Calculated properties

A (110) slab of Ag1 Al2 Co1 (P4mm) (film 9.0 angstroms in thickness) was studied in DFT (PBE) (remark: doubtful), where its spin polarization P close to the Fermi level equals -26.72 %.

When Fe (Im-3m) is measured, the ordered moment is 2.2 μB (for Fe, neutron scattering). alpha-Fe was studied in DFT (LDA), where its spin polarization P close to the Fermi level equals 33.09 % and its highest spin magnetic moment among all atomic sites equals 2.067 Bohr magnetons.